Computed values

| Crystal | Symmetry | Case | Method | Remark | Result | observed |
|---|---|---|---|---|---|---|
| Ga3In4As3Sb4 | Cm | at 1.5 gigapascals | DFT (r2SCAN) | - | cell length a 18.93 Å; length of lattice vector b 4.334 Å; length of lattice vector c 10.59 Å; volumetric mass density 5.699 g/cm^3; average nearest-neighbor distance ⟨dNN⟩ 2.582 Å | - |
| Hf2BiKO6 | I-42m | - | r²SCAN+rVV10 | doubtful | orientationally averaged effective hole mass (harmonic average) 2.406 mₑ | - |
| silicon carbide | P3m1 | - | DFT-PBE | - | minimum optical phonon frequency ω_min at the Γ point (imaginary modes negative) 164.7 cm⁻¹; average high-frequency dielectric constant 7.081; orientationally averaged refractive index in the long-wavelength limit 2.661; birefringence (ne − no) 0.039 | SiC (hexagonal (synthetic moissanite), P63mc): size of the birefringence 0.043 (single crystal, at 589 nm); SiC (phase not stated): electronic permittivity 6.7 (approximate); SiC (α, wurtzite, P63mc): refractive index 2.7 (at 420 nm, close to bandgap wavelength) |
| ZnCd4Mg2S7 | R-3m | +1% equibiaxial strain in (0001) | PET-OMAD-S (machine-learned potential) | - | strain-induced change in total energy 1.609 meV atom⁻¹; mean in-plane stress σ∥ (positive = tensile) 1.380 GPa | - |
| WZrS4 | P-6m2 | -1% equibiaxial strain in (0001) | PBE+D3(BJ) | - | strain-induced change in total energy 3.382 meV atom⁻¹; mean in-plane stress σ∥ (positive = tensile) -2.553 GPa | - |
| ordered CoGe0.4Si0.6 | C2/m | +1.5% equibiaxial strain in (001) | MACE-MPA-0 (machine-learned potential) | - | strain-induced change in total energy 2.819 meV atom⁻¹; mean in-plane stress σ∥ (positive = tensile) 2.542 GPa | - |
| ZrTaC2 | Pmmm | - | DFT-PBEsol | - | atomic volume 12 Å³ per atom | - |
| ordered Cd0.5Hg0.5Br2 | P-4m2 | +0.75% equibiaxial strain in (001) | PET-MAD-S 1.6+D3(BJ) (machine-learned potential) | - | strain-induced change in total energy 0.279 meV atom⁻¹; mean in-plane stress σ∥ (positive = tensile) 0.177 GPa | - |
| NbVO4 | P21 | uniaxial strain ∥ [100]: +2% | SevenNet-0 (machine-learned potential) | - | atomic volume 12 Å³ per atom | - |
| scandium tantalate | Pnc2 | - | SevenNet-l3i5 (machine-learned potential) | without LO-TO splitting | ω_max(Γ) 812 cm⁻¹ | - |
| ZrSi2N4 | Pm | [010] axis strained by -3.6%, remaining dimensions unchanged | DFT-PBE | doubtful | orientationally averaged effective hole mass (harmonic average) 1.335 mₑ | - |
| TaGaCu4O8 | I-4m2 | - | DFT-PBEsol | - | volumetric mass density 6.528 g/cm^3; average nearest-neighbor distance ⟨dNN⟩ 1.879 Å; cell length a 5.632 Å; average distance from the Ta site to its 4 nearest neighbors 1.862 Å | - |
| ordered Ge0.5Sn0.5I2 | - | free-standing 2D crystal | SCAN | - | EA 4.0 eV | - |
| Mg2SnO4 | Pbam | - | DFT-PBEsol | - | E_f -2.4 eV per atom | - |
| δ-TaN | Fm-3m | - | DFT (LDA) | - | atomic volume 10 Å³ per atom | TaN (P6/mmm): volume 11.31 Å³/atom (diffraction) |
| Co3NiSi4 | R3 | -1.5% uniaxial strain along [1-100] | SevenNet-0 (machine-learned potential) | - | strain-induced change in total energy 1.677 meV atom⁻¹; applied uniaxial stress (σ > 0 for tension) -3.286 GPa | - |
| nickel trialuminide | R-3m | -0.75% equibiaxial strain in (0001) | DFT-PBEsol | - | electronic DOS in a window of about ±0.2 eV centered on the Fermi energy 0.311 states/eV per atom; average Fermi velocity 7.190 10⁵ m/s; strain-induced change in total energy 0.941 meV atom⁻¹; mean in-plane stress σ∥ (positive = tensile) -1.432 GPa | - |
| TiO2-II | Pbcn | -1.5% uniaxial strain along [001], other dimensions held | DFT-PBEsol | - | calculated Eg 2.7 eV | TiO2 (Pbcn): band gap 3.18 eV (powder, nanostructure, valence-loss EELS and UV-VIS diffuse reflectance) |
| ordered In0.25Ga0.25Al0.5Sb | P-4m2 | uniaxial strain ∥ [110]: +1% | PET-OMAD-S+D3(BJ) (machine-learned potential) | - | atomic volume 29 Å³ per atom | - |
| InGa3N4 | P3m1 | - | RPBE | doubtful: it includes the strain energy of another functional's geometry | E_f -0.1 eV per atom | - |
| Co6MoNb | P-6m2 | uniaxial strain ∥ [0001]: -1.5% | LDA (VWN) | - | maximum local spin moment 0.000 Bohr magnetons | - |
| ordered Cd0.75Zn0.25S0.25Se0.75 | R3m | - | DFT-PBE | - | Hill-averaged shear modulus GH 17.97 GPa; modulus of elasticity (Hill average) 48.11 GPa; stiffness matrix element C11 78.77 GPa; stiffness matrix element C12 38.13 GPa; stiffness matrix element C13 32.26 GPa | - |
| Fe7Ni | C2/m | +2% biaxial strain in the (001) plane | EAM (force field) | - | strain-induced change in total energy 11.63 meV atom⁻¹; mean in-plane stress σ∥ (positive = tensile) 7.722 GPa | - |
| ordered W0.5Mo0.5Se2 | P-6m2 | +0.75% equibiaxial strain in (0001) | DFT (LDA) | - | atomic volume 20 Å³ per atom | - |
| ordered CaI0.25Br1.75 | Cm | - | AM05 | - | atomic volume 34 Å³ per atom | - |
| Sn2CuAu | P-3m1 | uniaxial strain ∥ [0001]: -1.5% | optB88-vdW | - | electronic DOS in a window of about ±0.2 eV centered on the Fermi energy 0.339 states/eV per atom; average Fermi velocity 11.15 10⁵ m/s; applied uniaxial stress (σ > 0 for tension) -1.828 GPa | - |
| Ni7Al2Si2 | P-6m2 | - | DFT-PBE | - | E_f -0.5 eV per atom | - |
| MoW2Si6 | C222 | -1.2% equibiaxial strain in (100) | DFT-PBEsol | - | largest Si–ligand distance in the first coordination shell 2.671 Å; strain perpendicular to the (100) plane 0.614 % | - |
| pyrite-type rhodium diselenide | - | - | DFT-PBE | - | electronic DOS in a window of about ±0.4 eV centered on the Fermi energy 0.668 states/eV per atom | - |
| Ni3Pt3CoMn | P-4m2 | - | DFT (LDA) | - | magnetic moment per atom 0.0 μB/atom | - |
| ordered Mg0.5Zn0.5Te | Cm | - | HSE06@PBE | - | calculated min. direct gap 2.408 eV | - |
| Ti3NbSi8 | Pmm2 | uniaxial strain ∥ [100]: +2% | rSCAN | - | calculated Eg 0.0 eV | - |